Simulation summary

Q: What does PBEsol give for triclinic Al1 As4 Ga4 N1 (P1)?
A: The hardness (Vickers, empirical estimate) is 7.317 GPa, the isotropic aggregate V_P is 5.336 km s⁻¹, the polycrystalline transverse sound velocity is 3.047 km s⁻¹ and the Debye temperature Θ_D from the average sound velocity is 373.2 K.

Q: What does AM05 give for cubic As3 B4 P1 (P-43m)?
A: The hardness (Vickers, empirical estimate) is 20.57 GPa, the isotropic aggregate V_P is 8.316 km s⁻¹, the polycrystalline transverse sound velocity is 5.354 km s⁻¹ and the Debye temperature Θ_D from the average sound velocity is 743.2 K.

Task: estimate the HSE06 result for Sn2Si5Ge (Pm).
Answer: hardness (Vickers, empirical estimate) 7.838 GPa, isotropic aggregate V_P 6.067 km s⁻¹, polycrystalline transverse sound velocity 3.637 km s⁻¹ and Debye temperature Θ_D from the average sound velocity 416.3 K

Task: estimate the PET-OMAD-S (machine-learned potential) result for zinc-blende AlAs (F-43m).
Answer: hardness (Vickers, empirical estimate) 5.518 GPa, isotropic aggregate V_P 5.607 km s⁻¹, polycrystalline transverse sound velocity 3.145 km s⁻¹ and Debye temperature Θ_D from the average sound velocity 366.9 K
When it is measured, the Knoop hardness is 5 GPa, the longitudinal speed of sound is 5.7 km/s (approximate, derived from GaAs/AlAs superlattice line frequencies with elastic model, along growth axis, Raman folded acoustic phonons) and the Debye temperature is 417 K (cubic, 300 K).

Q: What does PBEsol give for monoclinic ordered Al0.5Ga0.5As0.5Sb0.5 (Cc)?
A: The hardness (Vickers, empirical estimate) is 5.279 GPa, the isotropic aggregate V_P is 4.757 km s⁻¹, the polycrystalline transverse sound velocity is 2.713 km s⁻¹ and the Debye temperature Θ_D from the average sound velocity is 304.4 K.

Task: estimate the PBEsol result for Ga4Al2AsP5 (Cm).
Answer: hardness (Vickers, empirical estimate) 7.197 GPa, isotropic aggregate V_P 6.221 km s⁻¹, polycrystalline transverse sound velocity 3.553 km s⁻¹ and Debye temperature Θ_D from the average sound velocity 428.6 K

Q: What does PET-OMat-S+D3(BJ) (machine-learned potential) give for cubic ordered InP0.75Sb0.25 (P-43m)?
A: The hardness (Vickers, empirical estimate) is 4.047 GPa, the isotropic aggregate V_P is 4.262 km s⁻¹, the polycrystalline transverse sound velocity is 2.307 km s⁻¹ and the Debye temperature Θ_D from the average sound velocity is 253.1 K.

Task: estimate the PBEsol result for Al5P2SbAs2 (C2).
Answer: hardness (Vickers, empirical estimate) 5.922 GPa, isotropic aggregate V_P 6.078 km s⁻¹, polycrystalline transverse sound velocity 3.400 km s⁻¹ and Debye temperature Θ_D from the average sound velocity 396.6 K